DFT results

When Al1 Ga2 N3 (P3m1) (ε_[112̄0] = -2.4%, uniaxial) is calculated with LDA, the conduction-band effective mass is 0.24 m₀. We ran LDA on CsNaSnF6 (P3m1) and found that its average volume per atom is 16.0 Å³ per atom. Experiment gives CsNaSnF6 (Pbcn) a volume of 17.40 Å³/atom (diffraction). When As2 Ga2 In3 N3 (Imm2) is calculated with PET-OMAD-S (machine-learned potential), the softest optical mode frequency at q = 0 (negative if unstable) is 12.78 cm⁻¹. We ran HSE06@PBE on Zr2GeSiO8 (I-4) (-3% biaxial strain in the (001) plane) and found that its theoretical direct band gap is 6.769 eV. We ran revTPSS on Li2PbNb2O7 (I4/mmm) and found that its theoretical direct band gap is 2.089 eV. When Co1 Fe6 Pt1 (P4/mmm) ((001) biaxial strain, ε = -0.5%) is calculated with PBEsol, the average volume per atom is 11.7 Å³ per atom. When GeV4C4Sn (Imm2) is calculated with PBEsol, the crystallographic density D_x is 5.329 g/cm^3, the ⟨d_NN⟩ is 2.005 Å, the lattice parameter along the a axis is 3.232 Å, the b lattice parameter is 3.282 Å, the lattice constant c is 26.04 Å and the mean radius of the first coordination shell around the vanadium site is 1.936 Å. When Br3 Zr1 (P6₃/mcm) ((112̄0) biaxial strain, ε = +0.8%) is calculated with r2SCAN+D3(BJ) (remark: doubtful), the near-Fermi-level density of states (DOS, window half-width ≈ 0.2 eV) is 0.311 states/eV per atom. We ran PET-OMAD-S (machine-learned potential) on Al1 N4 Sc1 Y2 (R3̄m) and found that its G_H is 107.1 GPa, its Young's modulus (Voigt–Reuss–Hill average) is 269.2 GPa, its stiffness matrix element C11 is 323.9 GPa, its stiffness matrix element C12 is 122.3 GPa, its stiffness matrix element C13 is 96.49 GPa and its stiffness matrix element C33 is 379.9 GPa. We ran PBEsol on B2 Fe1 Ni1 (Imma) ((001) biaxial strain, ε = +1.5%) and found that its average volume per atom is 7.9 Å³ per atom. We ran PET-OMat-S (machine-learned potential) on Cu2 O1 (Pn3̄m) (ε_[111] = +1%, uniaxial) and found that its E_strained − E_unstrained is 0.042 meV atom⁻¹ and its uniaxial tensile stress (negative in compression) is 0.042 GPa. We ran PBE+D3(BJ) on Bi2 Te3 (R3̄m) (remark: doubtful: the gap is so narrow that the bands may be inverted) and found that its hole effective mass m_h* harmonically averaged over directions is 0.055 m₀. In experiments on Bi2 Te3 (R-3m), the hole mass is 0.2 m_e (300 K). We ran EAM (force field) on TiTa (Cmmm) (+1.5% uniaxial strain along [100]) and found that its E_strained − E_unstrained is 0.870 meV atom⁻¹ and its uniaxial tensile stress (negative in compression) is 1.051 GPa. When Se2 V1 (P3̄m1) (keeping the SnSe₂ lattice) is calculated with PBE+D3(BJ), the total magnetic moment per atom is 0.39 Bohr magnetons per atom. We ran PBEsol on Cu6 Ti1 W1 (Pmm2) and found that its theoretical E_gap is 0.00 eV. When Ba1 Bi4 Mg4 Sr1 (P3̄m1) (ε_[11̄00] = +1.2%, uniaxial) is calculated with PBE, the lattice parameter along the a axis is 4.926 Å, the lattice constant c is 16.32 Å, the crystallographic density D_x is 5.649 g/cm^3, the ⟨d_NN⟩ is 3.091 Å, the shortest Ba nearest-neighbour distance is 3.592 Å and the longest Ba bond length in the first coordination shell is 3.604 Å.